Calculated properties

## Cs2Li4BiSb in Pmm2
HSEsol+SOC results
m_e*: 0.20 mₑ

## SrCd3S4 in P4/mmm
PBEsol results
elastic modulus C44: 27.31 GPa
Voigt-Reuss-Hill Poisson ratio ν_VRH: 0.292
polycrystalline P-wave velocity: 4.632 km/s
aggregate shear-wave velocity V_S: 2.510 km/s
Debye temperature derived from elastic moduli: 299.6 K

## Zr2TaRh in P4/mmm
r2SCAN results
mean density of states in a window of roughly ±0.2 eV centred on E_F: 0.788 states/eV per atom
Fermi velocity averaged over the Fermi surface: 4.087 10⁵ m/s
direction-averaged ω_p: 4.690 eV
in-plane Drude plasma frequency: 5.254 eV
bare c-axis plasma frequency ω_p,c: 3.281 eV
mean ρ_0 × λ over crystal directions: 11.18 10⁻¹⁶ Ω m²

## Ba5Ta4O15 in P-3m1, +1.6% uniaxial deformation along [1-100], cell otherwise fixed
PET-OMat-S (machine-learned potential) results
strain-induced change in total energy: 2.555 meV atom⁻¹
uniaxial stress (tension positive): 3.330 GPa

## NaLiClI in Cc
HSE06 results
remark: doubtful: it includes the strain energy of another functional's geometry
ΔE_mix vs. I-42d Li2ClI and I-42d Na2ClI: -3.276 meV atom⁻¹

## beryllium oxide in Pm-3n
PET-OMat-S (machine-learned potential) results
atomic volume: 8.6 Å3/atom
lab value: BeO (P63mc): volume = 6.90 Å³/atom (diffraction)

## V5RhAl2 in P-4m2
LDA results
remark: doubtful: it includes the strain energy of another functional's geometry
E_f: -0.33 eV atom⁻¹

## SrMgPd2Zn2 in P-3m1
PET-OMat-S (machine-learned potential) results
elastic modulus C44: 19.79 GPa
Voigt-Reuss-Hill Poisson ratio ν_VRH: 0.318
polycrystalline P-wave velocity: 3.711 km/s
aggregate shear-wave velocity V_S: 1.916 km/s
Debye temperature derived from elastic moduli: 232.7 K

## NaPS3 in Immm
r2SCAN+SOC results
atomic volume: 24.8 Å3/atom

## Al8P7As in R3m
PBEsol results
static relative permittivity: 10.6

## AgCuBi2S2Te2 in C2
HSE06 results
m_e*: 0.46 mₑ

## Pd2Sn2Se5S in Cm
r2SCAN+rVV10 results
calculated band-gap energy: 0.92 eV

## CuCOBr in Pmn21
HSE06+D3 results
cell length a: 3.906 Å
b-axis lattice constant: 8.330 Å
c: 5.199 Å
density: 3.366 g/cm^3
average nearest-neighbor distance ⟨d_NN⟩: 1.647 Å

## Ag5H4F in R-3m
SevenNet-l3i5 (machine-learned potential) results
remark: without LO-TO splitting
highest-frequency Γ mode without LO–TO splitting: 795 cm⁻¹

## TaTiFe4 in F-43m, lattice fixed to that of HfTiFe4
AM05 results
mean density of states in a window of roughly ±0.2 eV centred on E_F: 1.251 states/eV per atom
spin polarization around the Fermi energy: -29.82 %
highest spin magnetic moment among all atomic sites: 1.634 μ_B

## Tl3SeCl in C2/m
HISS+SOC results
calculated minimum vertical band gap: 1.388 eV

## NiAs-type IrSn, (11-20) in-plane biaxial strain of +1.5%
MACE-MPA-0 (machine-learned potential) results
lowest q = 0 optical phonon frequency ν_opt (minus sign if imaginary): 91.49 cm⁻¹

## HfSnPtSe6 in Cm
HSE06+D3(BJ) results
calculated band-gap energy: 1.11 eV

## Y2PtPdP2 in P-6m2
mBEEF results
mean density of states in a window of roughly ±0.2 eV centred on E_F: 0.381 states/eV per atom

## Ti2Pt2SnSi in P-4m2, on the lattice of Ti2Pt2GeSi
vdW-DF-C09 results
calculated minimum vertical band gap: 0.905 eV

## InAl2PAs2 in I-4m2, -3% uniaxial strain parallel to [110]
PET-MAD-S 1.6 (machine-learned potential) results
strain-induced change in total energy: 4.397 meV atom⁻¹
uniaxial stress (tension positive): -1.893 GPa

## MoMn2Si in Fm-3m
LDA results
atomic volume: 11.5 Å3/atom

## Cs2BrIF2 in I4mm
PET-MAD-S 1.6 (machine-learned potential) results
maximum phonon frequency at Γ (simulation cell): 270.3 cm⁻¹

## BaMgS2O8 in R-3, (10-10) in-plane biaxial strain of +1.2%
PBEsol results
calculated minimum vertical band gap: 6.075 eV

## anti-CdI2-type dititanium oxide, +2% uniaxial deformation along [1-100], cell otherwise fixed
LDA results
calculated band-gap energy: 0.00 eV

## RbNaPtC2 in P3m1
TM results
m_e*: 0.22 mₑ

## La2GdAl3Te6 in P1
MACE-MPA-0 (machine-learned potential) results
aggregate shear-wave velocity V_S: 2.133 km/s
Debye temperature derived from elastic moduli: 229.4 K

## MgHfAg4 in Cmmm, at 1.5 GPa
r2SCAN results
lowest q = 0 optical phonon frequency ν_opt (minus sign if imaginary): 31.35 cm⁻¹

## CoPdNi4 in Cmmm
EAM (force field) results
bulk modulus: 169 GPa

## Nb2Ti2GeSi in P4mm
HSE06 results
bulk modulus: 176 GPa

## TaPd5 in Cmmm, +2.4% biaxial strain in (010), no Poisson relaxation
r2SCAN results
mean density of states in a window of roughly ±0.2 eV centred on E_F: 0.498 states/eV per atom
strain-induced change in total energy: 22.13 meV atom⁻¹
⟨σ_∥⟩ (tension positive): 9.128 GPa

## hexagonal vanadium diboride, +3% uniaxial strain parallel to [0001]
HSE06 results
lowest q = 0 optical phonon frequency ν_opt (minus sign if imaginary): 470.7 cm⁻¹